| formula | symmetry | system | functional | theoretical lowest direct bandgap [eV] | experimental value |
|---|---|---|---|---|---|
| GaAlO3 | R3m | -0.8% biaxial strain in the (11-20) plane | HSE06@PBE | 4.736 | GaAlO3 (alloy, R-3c): band gap 6.45 eV (film, XPS energy-loss onset) |